Pb2ZrTiO6 (I4/m, No. 87), -1.6% (001) biaxial strain | GGA-PBEsol | out-of-plane strain normal to (001) 1.320 %
WMo3S3Te5 (Pm, No. 6), +1.6% (001) biaxial strain | rev-vdW-DF2 | cell length a 5.923 Å | b-axis lattice constant 3.447 Å | unit-cell parameter c 13.83 Å | mass per unit volume 7.095 g/cc | mean nearest-neighbour (NN) spacing 2.552 Å | distance from molybdenum to the closest atom in its first coordination shell 2.430 Å
Mg6Zn2Te7Se (Imm2), -0.75% biaxial strain in the (001) plane | DFT-LDA | orientationally averaged effective hole mass (harmonic average) 0.276 m_0
LaYO3 (P3m1, No. 156), pressure: 10 GPa | r²SCAN | calculated direct band gap 4.929 eV
Al2InGaS6 (P-6m2, No. 187) | r²SCAN | me* 0.15 m_0
BaFe2P2I2 (Immm, No. 71), FM | GGA-PBEsol | magnetization M 0.34 μB/atom
CoFeF4 (Cmmm, No. 65) | LAK (remark: doubtful: it includes the strain energy of another functional's geometry) | formation enthalpy -2.57 eV/atom
SrAl2ZrO6 (P4/mmm, No. 123) | PW91 | me* 0.62 m_0
ZrVN2 (P-3m1, No. 164), -3% (0001) biaxial strain | DFT-LDA | near-Fermi-level density of states (DOS, window half-width ≈ 0.2 eV) 0.604 states/eV per atom | mean Fermi velocity ⟨vF⟩ 3.581 10⁵ m/s
Li6ZnO4 (P42/nmc), +1% biaxial strain in the (001) plane | GGA-PBE | total energy per atom referenced to zero strain 0.888 meV per atom | avg. in-plane stress (+ = tension) 1.936 GPa
Ge2BiSb3Te8 (Cm, No. 8) | HSE06@PBE (remark: doubtful: the step to a band edge, which was taken from another method's bands, may not hold here) | calculated Eg 0.35 eV
CuCr2S2Te2 (Cm, No. 8), -0.75% (100) biaxial strain | GGA-PBEsol | longest center-to-vertex distance in the Cu coordination polyhedron 2.539 Å | out-of-plane strain normal to (100) 0.782 %
MgTi (R-3m, No. 166) | GGA-PBEsol | near-Fermi-level density of states (DOS, window half-width ≈ 0.2 eV) 0.799 states/eV per atom | mean Fermi velocity ⟨vF⟩ 2.717 10⁵ m/s
BiInGa2O6 (R-3, No. 148), R-3 site ordering, fraction of unlike pairs = 100% | SevenNet-l3i5 (machine-learned potential) | atomic volume 12.4 Å³ per atom
rock-salt RbF (Fm-3m, No. 225), -3% (110) biaxial strain | GGA-PBE (remark: doubtful) | orientationally averaged effective hole mass (harmonic average) 2.796 m_0
Mn2Ir3Ni3 (P4mm, No. 99) | r²SCAN | near-Fermi-level density of states (DOS, window half-width ≈ 0.2 eV) 0.707 states/eV per atom | DOS spin polarization near EF 23.85 % | largest on-site spin moment 3.423 μB
TaNiAl2 (I4/mmm, No. 139) | GGA-PBE | second-order elastic constant C44 -3.27 GPa
NbAs (I41md, No. 109) | GGA-PBEsol | lowest zone-center optical phonon frequency (negative if imaginary) 149.6 cm⁻¹
SnReSe2Te2 (Pm, No. 6), pressure: 4.5 GPa | GGA-PBEsol | near-Fermi-level density of states (DOS, window half-width ≈ 0.2 eV) 0.430 states/eV per atom
FeCo2Ni (P2/m, No. 10) | GGA-PBEsol | atomic volume 10.6 Å³ per atom
δ-GaSe | rev-vdW-DF2 | orientationally averaged effective hole mass (harmonic average) 0.191 m_0; vs observed: GaSe (P63mc): hole mass 1.33 m_e (film, 2 layers, in the basal plane, room-temperature ARPES)
Cd5S3Te2 (I-4m2, No. 119) | PBEsol+D3(BJ) | orientationally averaged effective hole mass (harmonic average) 0.218 m_0
AgInTe2 (P-4m2, No. 115), pressure: 0.5 GPa | GGA-PBE | atomic volume 34.3 Å³ per atom; vs observed: AgInTe2 (I-42d) at ambient pressure: volume 33.02 Å³/atom (diffraction)
Ge3Si (P3m1, No. 156), +4.5% shear, axes [0001] and [11-20] | GGA-PBEsol | total energy per atom referenced to zero strain 5.520 meV per atom | shear stress 1.803 GPa
Al4AsP3 (P-43m, No. 215) | SevenNet-0 (machine-learned potential) (remark: without LO-TO splitting) | top zone-centre optical mode 383 cm⁻¹
In2BP2As (Imm2) | GGA-PBE | me* 0.29 m_0
GeBi2Se2Te2 (I-4m2, No. 119) | r²SCAN | mass per unit volume 6.875 g/cc | mean nearest-neighbour (NN) spacing 2.959 Å | cell length a 6.002 Å | unit-cell parameter c 12.12 Å | average distance from the Bi site to its 6 nearest neighbors 3.014 Å
Mg2ZrSiO6 (R3, No. 146) | GGA-PBE | VRH shear modulus G 87.34 GPa | E_VRH 219.3 GPa | second-order elastic constant C11 325.7 GPa | second-order elastic constant C12 136.3 GPa | second-order elastic constant C13 65.65 GPa
SnSi9 (I-4, No. 82) | revPBE | calculated direct band gap 1.266 eV
In2PAs (Pmn21, No. 31) | MACE-MPA-0+D3(BJ) (machine-learned potential) | atomic volume 27.2 Å³ per atom
LiMnPO4 (Pnma, No. 62) | PBE+U | formation enthalpy -2.64 eV/atom
HfSi2O6 (C222, No. 21), -1% [010] uniaxial strain | HSE06@PBE | calculated direct band gap 6.886 eV